NaAgCl2 (P4/mmm) by PET-OMAD-S (machine-learned potential) -> bulk modulus 42 GPa
TlBiS<sub>2</sub> (thallium bismuth sulfide) (R-3m) by GGA-PBEsol -> bulk modulus 48 GPa [expt.: bulk modulus 37.6 GPa]
Ta<sub>3</sub>TiC<sub>4</sub> (Pm-3m) by GGA-PBEsol -> bulk modulus 329 GPa
ordered K<sub>0.25</sub>Na<sub>0.75</sub>MgSb (I4mm) by GGA-PBEsol -> bulk modulus 28 GPa
MgPb<sub>3</sub>Se<sub>4</sub> (Pm-3m) by PET-OMat-S (machine-learned potential) -> bulk modulus 49 GPa
Ga3AlP4 (R3m) by GGA-PBEsol -> bulk modulus 86 GPa
alpha-Sn (Fd-3m) by GGA-PBEsol -> bulk modulus 41 GPa [expt.: bulk modulus 43 GPa (diamond cubic (alpha))]
TiWCo<sub>6</sub> (P-6m2) by GGA-PBEsol -> bulk modulus 278 GPa
Pd (Fm-3m) by r²SCAN -> bulk modulus 185 GPa [expt.: bulk modulus 190.9 GPa (fcc)]
zinc aluminate spinel by PET-OMat-S (machine-learned potential) -> bulk modulus 190 GPa [expt.: bulk modulus 202 GPa (normal spinel, powder)]
MgHgS2 (P-4m2) by PET-MAD-S 1.6 (machine-learned potential) -> bulk modulus 57 GPa
L12 AuCu<sub>3</sub>, at 8 GPa by GGA-PBEsol -> bulk modulus 215 GPa [expt.: AuCu3 (Pm-3m) at ambient pressure: bulk modulus 152 GPa]
ordered Ge<sub>0.75</sub>Si<sub>0.25</sub> (P-4m2), uniaxial strain ε = +1.5% along [001] by GGA-PBEsol -> bulk modulus 72 GPa
Nb3W3Al2 (R32) by r²SCAN -> bulk modulus 211 GPa
ScTiRu<sub>2</sub> (P4/mmm) by PET-OMAD-S (machine-learned potential) -> bulk modulus 172 GPa
MgGeS<sub>3</sub> (R-3) by GGA-PBEsol -> bulk modulus 77 GPa